Computed values

HISS gives the (11-20) surface of TlGeSbBr6 in P312 (7.1 Å film) an electron affinity of 3.36 eV.
HSE06 predicts that strontium metatantalate (010) in C2/m, #12 (5.8-Å-thick slab) has a calculated band gap of 5.57 eV. Experiment gives bulk SrTa2O6 (phase not stated) a band gap of 4.4 eV (powder).
r2SCAN predicts that a neutral Ni vacancy defect (Vac_Ni) in Mo₂CoNi in P4/mmm, #123 (32 atoms per supercell, pure elements as reference) has an E_form of 2.40 eV.
PBEsol predicts that the (010) surface of CrIr5 in Cmmm (11.4 Å film) has a net magnetic moment μ of 0.13 Bohr magnetons per atom.
PET-MAD-S 1.6 (machine-learned potential) predicts that YZrHCl (112̄0) in R3m, #160 (3.5-Å-thick slab) has a surface energy per unit area of 1.07 J/m2.
r2SCAN gives TiMn₄Al in F4̄3m, #216 a lattice constant a of 6.616 Å, a theoretical density of 6.757 g cm⁻³, a mean nearest-neighbour (NN) spacing of 2.468 Å and a mean bond length at the Al site for 16-fold coordination of 2.773 Å.
r2SCAN gives a neutral Ag vacancy in Ca2Ag in I4/mcm (24-atom cell, Ag-rich) an E_form of 0.87 eV.
PET-OMat-S (machine-learned potential) predicts that Zr₂CoNi in P2₁/m, #11 has a formation energy from the elements of -0.42 eV atom⁻¹.
PBEsol predicts that neutral Li in an interstitial position (Liᵢ) in Sr₂ScRuO₆ in R3̄, #148 (30 atoms per supercell, pure elements as reference) (remark: not the ground state) has an E_form of -0.51 eV.
HSE12s predicts that a substitutional Ir dopant (Ir_Fe) in iron in Fm3̄m, #225 (on 1 of 27 sublattice sites) has a density of states N(E) averaged over approximately E_F ± 0.4 eV of 0.443 states/eV per atom, a degree of spin polarisation around E_F of -63.67 % and a largest on-site spin moment of 3.442 μB.
MACE-MPA-0+D3(BJ) (machine-learned potential) predicts that SnPtS₂Te₂ in Pm, #6 has a formation energy from the elements of -0.33 eV atom⁻¹.
PBEsol predicts that a thin film exposing the (101̄1) face of Ti₂Ta (around 9 angstroms thick, outermost titanium swapped out for zirconium) has a mean nearest-neighbour (NN) spacing of 2.740 Å, a distance between the outermost atomic planes of 7.339 Å and a distance from a substituted site to the nearest host atom in the film of 2.791 Å.
BLYP predicts that a neutral O vacancy defect (Vac_O) (site 1 of 3) in a sheet of arsenic trioxide (supercell of 20 atoms, under oxygen-rich conditions) (remark: doubtful: it includes the strain energy of another functional's geometry) has an E_form of 2.64 eV.
HSE06 predicts that GaAl₂As₃ in Cm, #8 has a calculated band gap of 2.10 eV.
HSE06 predicts that Y₂ScGaN₄ (010) in C2/m, #12 (8.1-Å-thick slab) has an electron affinity of 2.05 eV.
OFR2 gives In2SiO in Fdd2 a calculated band gap of 0.00 eV.
PBEsol predicts that a neutral Sc-on-Y antisite defect (Sc_Y) (site 1 of 3) in Y₃Sc₂InN₆ in P4mm, #99 (48-atom simulation cell) has a calculated HOMO-LUMO gap of 0.161 eV.
HSE06 predicts that zinc aluminum selenide in I4̄2m, #121 has a volume of 24.1 Å³/atom. Experiment gives ZnAl2Se4 (I-4) a volume of 23.58 Å³/atom (diffraction).
r2SCAN gives SrAgAl₂Si (010) in Imm2, #44 (8.8-Å-thick slab) a density of states N(E) averaged over approximately E_F ± 0.2 eV of 0.308 states/eV per atom.
HSE06 predicts that Ca substituting for Zr in ZrO2 in Pca21 (12.5% Ca) has a calculated maximum bandgap in the neighbourhood of the Fermi energy of 3.539 eV, a calculated HOMO-LUMO gap of 0.806 eV, a total spin magnetic moment of the cell of 2 μB and a largest on-site spin moment of 0.542 μB. Experimentally, undoped ZrO2 (phase not stated) has a band gap of 5.8 eV.
r2SCAN+SOC gives MgSc₃Pd₁₂ in P4/mmm, #123 a density of states N(E) averaged over approximately E_F ± 0.4 eV of 0.716 states/eV per atom.
HSE06 gives a neutral P vacancy defect (Vac_P) (site 2 of 3) in ordered InP₀.₅Sb₀.₅ in Pm, #6 (24-atom simulation cell) a calculated HOMO-LUMO gap of 0.000 eV.
r2SCAN predicts that Cu3Au-type PtNi₃ (111) (6.2-Å-thick slab) has a calculated band gap of 0.00 eV.
r2SCAN predicts that Ga₅NPAs₃ in Cm, #8 has a volume of 19.5 Å³/atom.